{"compound": "ZrTi3Mo6Cr2", "space_group": "R3m", "system": "on the lattice of Hf3ZrMo6Cr2", "method": "LDA", "density of states within about 0.4 eV of the Fermi energy [states/eV per atom]": 0.796}
{"compound": "HfAg2", "space_group": "P6/mmm", "method": "rSCAN", "density of states within about 0.2 eV of the Fermi energy [states/eV per atom]": 0.594, "average Fermi velocity [10⁵ m/s]": 5.489}
{"compound": "TaP (tantalum phosphide)", "space_group": "I4_1md", "system": "biaxially strained by +1.6% in the (001) plane, cell otherwise fixed", "method": "PBEsol", "remark": "without LO-TO splitting", "highest phonon wavenumber at q = 0 (without LO–TO splitting) [1/cm]": 396, "measured": "unstrained TaP (non-centrosymmetric body-centred tetragonal (NbAs type), I41md): highest zone-centre phonon 410.9 cm⁻¹ (single crystal, 300 K, polarized micro-Raman)"}
{"compound": "CdV2O6 (cadmium metavanadate)", "space_group": "Amm2", "method": "SOGGA", "CBM effective mass [m₀]": 1.42}